Within PET-MAD-S 1.6 (machine-learned potential), Ba₂TiSnO₆ (P4mm, no. 99) (biaxial ε_∥ = +1%, (001) plane) is found to have an energy relative to the unstrained cell of 2.690 meV/atom and a mean in-plane stress, positive in tension of 3.117 GPa.
Ba₂ZrSi₂O₈ (P4bm, no. 100) (biaxial ε_∥ = +1.5%, (001) plane) was studied in PET-MAD-S 1.6 (machine-learned potential), where its volume equals 15.5 Å³/atom.
TaMo3S8 (Pmm2) was studied in DFT (r2SCAN), where its density of states within about 0.4 eV of the Fermi level equals 0.209 states/eV per atom.
Within DFT-PBE, a sheet of Mn2PBiS6 is found to have an energy of formation of -0.34 eV/atom.
Within HSE06@PBE, Sn₃GeO₄ (Cm, no. 8) (uniaxial strain ∥ [001]: +1%) is found to have a calculated band gap of 0.98 eV.
CdMgSSe (R3m, no. 160) was studied in PW91, where its calculated smallest direct gap equals 1.603 eV.
Within mBJ, Mg₂Zn₃O₅ (Cm, no. 8) (biaxial ε_∥ = +2.4%, (001) plane) is found to have a calculated band gap of 3.39 eV. As measured, Zn0.6Mg0.4O (alloy, wurtzite, P63mc) has an optical gap of 4.35 eV (film, 298 K, direct-gap plot, excitonic edge, barrier layer, optical transmittance).
W₃MoS₈ (P6̄m2, no. 187) was studied in HSE03, where its calculated smallest direct gap equals 1.803 eV. In experiments on Mo0.25W0.75S2 (alloy, P63/mmc), the band gap is 2.27 eV (1 layer, 300 K, scanning tunnelling spectroscopy).
Within DFT-PBEsol, Ir₂Pb₂O₇ (Fd3̄m, no. 227) (biaxial ε_∥ = +1%, (111) plane) is found to have a volume of 12.5 Å³/atom.
In (P6₃/mmc, no. 194) (P63/mmc starting geometry) was studied in DFT (LDA), where its energy relative to the bcc structure equals -12.49 meV/atom.
Pb₂LaNbO₆ (Fm3̄m, no. 225) was studied in optB88-vdW, where its calculated band gap equals 1.61 eV.
CsKH6SnO6 (R3) was studied in DFT-PBEsol, where its calculated smallest direct gap equals 3.581 eV.
YScAuGa (P4̄3m, no. 215) (at p = 6 GPa) was studied in vdW-DF-C09, where its calculated band gap equals 0.00 eV.
Within DFT-PBE, Ni₆SbSe₂ (I4mm, no. 107) is found to have an energy of formation of -0.05 eV/atom.
Within r2SCAN+D3(BJ), GaCu2InO4 (P-3m1) is found to have an elastic constant C33 of 439.5 GPa, an elastic constant C44 of 23.18 GPa, a Poisson's ratio (Hill average) of 0.364, a longitudinal speed of sound in a polycrystal of 5.832 km/s, a transverse speed of sound in a polycrystal of 2.700 km/s and an elastic Debye temperature of 394.0 K.
Within DFT (r2SCAN), PbSi₅N₈ (R3̄m, no. 166) is found to have a mean electron mass of 0.30 m_e.